With HSEsol, we obtain for Li2BaSiSe4 in P3121 a net magnetic moment of 0.00 μB per atom.

Calculations on Li10CuO4(O2)2 in P-4 with r²SCAN yield a net magnetic moment of 0.00 μB per atom.

Calculations on LuCuAl₂ in No. 63 with r²SCAN yield a net magnetic moment of 0.00 μB per atom.

With r²SCAN, we obtain for Mn₂VAl in No. 225 a net magnetic moment of 1.04 μB per atom. When it is measured, the saturation moment per atom is 0.485 μB (full Heusler, 5 K, magnetisation).

Calculations on BaCrI4 in I4/mcm with PBE yield a net magnetic moment of 0.00 μB per atom.

Calculations on HgSiH₄ in No. 11 with r2SCAN+D4 yield a net magnetic moment of 0.00 μB per atom.

Calculations on Fe2F5·2H2O in Imma with r2SCAN+U (remark: the magnetic order is undecided) yield a net magnetic moment of 0.00 μB per atom. Experimentally, it has a saturation moment per atom of 0.0923 μB.

Calculations on β-Li₃PO₄ with HSE06 yield a net magnetic moment of 0.00 μB per atom.

Calculations on NaMgPO₄ in No. 14 with r²SCAN yield a net magnetic moment of 0.00 μB per atom.

With r2SCAN+D4, we obtain for SiI₂ClF₅ in No. 1 a net magnetic moment of 0.00 μB per atom.

Calculations on Ni₄AlSi in No. 26 with r²SCAN yield a net magnetic moment of 0.00 μB per atom.

With r²SCAN, we obtain for Na4CuMn5O10 in P-1 a net magnetic moment of 0.00 μB per atom.

Calculations on Li2SrP4O12 in P1 with HSE06 yield a net magnetic moment of 0.00 μB per atom.

With PBE, we obtain for ZnZrF₆ in No. 148 a net magnetic moment of 0.00 μB per atom.

With r2SCAN+rVV10, we obtain for La₆Te₂SI₆ in No. 162 a net magnetic moment of 0.00 μB per atom.

With r²SCAN, we obtain for Li₂MgNiH₄ in No. 82 a net magnetic moment of 0.00 μB per atom.

Calculations on NaCa₂ in No. 166 with PBE+D3 yield a net magnetic moment of 0.00 μB per atom.

With rev-vdW-DF2, we obtain for HgAl₂Te₄ in No. 121 a net magnetic moment of 0.00 μB per atom.

With r²SCAN, we obtain for LaB₃C₃ clathrate a net magnetic moment of 0.00 μB per atom.

With r²SCAN, we obtain for K₂Au₃Pb in No. 194 a net magnetic moment of 0.00 μB per atom.

Calculations on EuTa₄C₃N₂ in No. 166 with r²SCAN yield a net magnetic moment of 0.00 μB per atom.

With HSEsol, we obtain for BaPb₂F₆ in No. 174 a net magnetic moment of 0.00 μB per atom.

With r2SCAN+rVV10, we obtain for MnCoPt2 in I-4m2 a net magnetic moment of 0.57 μB per atom.

Calculations on Y₂Pt₂Pb in No. 127 with r²SCAN yield a net magnetic moment of 0.00 μB per atom.